Computed values

- PbTi2SnO6 (Amm2), +2.4% biaxial strain in the (001) plane: mBEEF (remark: doubtful: it relaxed to a cell whose proportions differ from the given one's by over 8%) mean atomic volume 14.1 Å^3/atom
- Heusler ZrPd2In: PET-OMAD-S (machine-learned potential) mean atomic volume 17.4 Å^3/atom
- CaYAsS (R3m): r2SCAN mean atomic volume 24.3 Å^3/atom
- InAlGe2 (P4/mmm): PET-MAD-S 1.6 (machine-learned potential) mean atomic volume 20.2 Å^3/atom
- Hf2SiAs3 (P-4m2): SCAN mean atomic volume 17.7 Å^3/atom
- NbPtAl2 (P4/mmm): SevenNet-l3i5 (machine-learned potential) mean atomic volume 15.7 Å^3/atom
- ordered ZnS0.5Te0.5 (P-4m2): LDA mean atomic volume 22.7 Å^3/atom
- ScInZnSe3 (Cmcm): r2SCANh mean atomic volume 24.9 Å^3/atom
- SrO2 (Immm): r2SCAN mean atomic volume 15.2 Å^3/atom; vs expt.: SrO2 (I4/mmm): volume 13.76 Å³/atom (diffraction)
- MgHg4Se2Te3 (I-4m2): PBEsol mean atomic volume 31.5 Å^3/atom
- Sr2Rh3Sn (R-3m): vdW-DF2 mean atomic volume 22.9 Å^3/atom
- IrSnTe4 (C2/m): LDA mean atomic volume 26.8 Å^3/atom
- ZrNbAl2Ga2 (Imm2): PBEsol mean atomic volume 16.0 Å^3/atom
- K4AgCl5 (R-3m): HSE06 mean atomic volume 29.4 Å^3/atom
- Ti3Zn2Ge (P4/mmm): LDA mean atomic volume 14.4 Å^3/atom
- ScPt (Cmcm): HSE06 mean atomic volume 18.6 Å^3/atom; vs expt.: ScPt (Pm-3m): volume 17.48 Å³/atom (diffraction)